{"compound": "GaLiO2", "space_group": "I-42d", "experiment": "GaLiO2 (orthorhombic, Pna21): band gap 5.6 eV", "method": "LDA", "theoretical smallest direct gap [eV]": 3.302}
{"compound": "HgCd2S2Te", "space_group": "Imm2", "system": "+3% biaxial strain in the (010) plane", "method": "HSE", "theoretical smallest direct gap [eV]": 0.902, "energy relative to the unstrained cell [meV/atom]": 13.39, "mean in-plane stress, positive in tension [GPa]": 2.481}
{"compound": "SnO2", "space_group": "Pbca", "system": "+1% biaxial strain in the (001) plane", "experiment": "SnO2 (P42/mnm): band gap 3.6 eV (n-type)", "method": "HSE", "theoretical smallest direct gap [eV]": 2.431, "energy relative to the unstrained cell [meV/atom]": 0.780, "mean in-plane stress, positive in tension [GPa]": 0.558}
{"compound": "YAgSSe", "space_group": "Cmm2", "system": "+2.25% uniaxial strain along [010], other dimensions held", "method": "WC", "theoretical smallest direct gap [eV]": 0.816}
{"compound": "PbNb2O6", "space_group": "C2/m", "system": "-3% biaxial strain in the (001) plane", "method": "ωB97X", "theoretical smallest direct gap [eV]": 9.222}
{"compound": "hexagonal ZnTe", "space_group": "P6_3mc", "system": "+3.6% shear strain between [1-100] and [11-20]", "experiment": "ZnTe (P63mc): band gap 2.3 eV (nanostructure, micro-photoluminescence of single nanowires at room temperature)", "method": "DD-r2SCANH", "theoretical smallest direct gap [eV]": 2.374}
{"compound": "Cu2CdGeTe4", "space_group": "I-42m", "method": "LMBJ", "theoretical smallest direct gap [eV]": 0.375}
{"compound": "Zn2AgCuRb2Se4", "space_group": "C2/m", "system": "-1.6% uniaxial strain along [100]", "method": "SCAN+rVV10", "theoretical smallest direct gap [eV]": 2.049}